{"compound": "Sc₂BiAlO₆", "space_group": "No. 146", "system": "-1% uniaxial deformation along [0001]", "method": "WC", "volume per atom [Å³ per atom]": 11.9}
{"compound": "ZnSn₃", "space_group": "No. 194", "method": "PBEsol", "D(E) averaged from about 0.2 eV below to about 0.2 eV above EF [states/eV per atom]": 0.479}
{"compound": "Al5InN6", "space_group": "P2/m", "method": "PBE", "crystal density [g/cc]": 4.998, "mean NN distance [angstrom]": 2.049, "unit-cell edge length a [angstrom]": 5.149, "lattice parameter b [angstrom]": 2.959, "lattice parameter c [angstrom]": 7.280, "lattice parameter β (conventional cell) [°]": 90.04}
{"compound": "Ruddlesden–Popper Na₂La₂Ti₃O₁₀", "system": "at 4 GPa", "expt.": "Na2La2Ti3O10 (I4/mmm) at ambient pressure: a = 3.835, c = 28.574 Å (diffraction)", "method": "PBEsol", "unit-cell edge length a [angstrom]": 3.801, "lattice parameter c [angstrom]": 28.08, "crystal density [g/cc]": 5.135, "mean NN distance [angstrom]": 1.983, "minimum first-shell coordination distance d_min of O [angstrom]": 1.732, "distance from oxygen to the furthest atom in its first coordination sphere [angstrom]": 1.946}
{"compound": "spinel dimagnesium silicate", "expt.": "volume = 9.36 Å³/atom (diffraction)", "method": "PBEsol", "volume per atom [Å³ per atom]": 9.5}
{"compound": "Cd2STe", "space_group": "R-3m", "method": "r²SCAN", "remark": "doubtful: it includes the strain energy of another functional's geometry", "formation energy per atom [eV/atom]": -0.49}
{"compound": "ordered Al₀.₄Sc₀.₆N", "space_group": "No. 12", "method": "MACE-MPA-0 (machine-learned potential)", "formation energy per atom [eV/atom]": -1.57}
{"compound": "Sc₂GaN₃", "space_group": "No. 164", "system": "biaxial ε∥ = -0.75%, (0001) plane", "method": "PBE", "E_strained − E_unstrained [meV per atom]": 1.972, "average of the two in-plane principal stresses (tension taken as positive) [GPa]": -3.679}
{"compound": "cubic perovskite CaMoO₃", "system": "at 2 GPa", "expt.": "CaMoO3 (Pnma) at ambient pressure: volume = 11.84 Å³/atom (diffraction)", "method": "PET-OMat-S (machine-learned potential)", "volume per atom [Å³ per atom]": 12.8}
{"compound": "SnGeSi", "space_group": "Pmm2", "system": "+1.5% uniaxial strain along [001]", "method": "r²SCAN", "volume per atom [Å³ per atom]": 25.7}
{"compound": "ZnFeC2O6", "space_group": "R-3", "method": "PBEsol+U", "net magnetization [μ_B/atom]": 0.40}
{"compound": "indium trifluoride", "space_group": "No. 167", "method": "PBE", "static dielectric constant κ": 6.2}
{"compound": "A15 Nb3Pt", "space_group": "Pm-3n", "system": "+1% biaxial strain in the (001) plane", "method": "PBEsol", "D(E) averaged from about 0.2 eV below to about 0.2 eV above EF [states/eV per atom]": 1.230, "E_strained − E_unstrained [meV per atom]": 4.657, "average of the two in-plane principal stresses (tension taken as positive) [GPa]": 4.441}
{"compound": "MnFeTe2", "space_group": "P-3m1", "method": "PBE", "volume per atom [Å³ per atom]": 19.8}
{"compound": "ordered Mg₀.₄Cd₀.₄Hg₀.₂Se", "space_group": "No. 160", "method": "PBEsol", "crystal density [g/cc]": 5.235, "mean NN distance [angstrom]": 2.605, "unit-cell edge length a [angstrom]": 4.280, "lattice parameter c [angstrom]": 52.12, "average of the 4 shortest interatomic distances from the Se site [angstrom]": 2.617}
{"compound": "karrooite (magnesium dititanate)", "system": "at 9 GPa", "expt.": "MgTi2O5 (pseudobrookite, Cmcm) at ambient pressure: band gap = 3.4 eV", "method": "LDA+U", "computed band-gap energy [eV]": 3.48}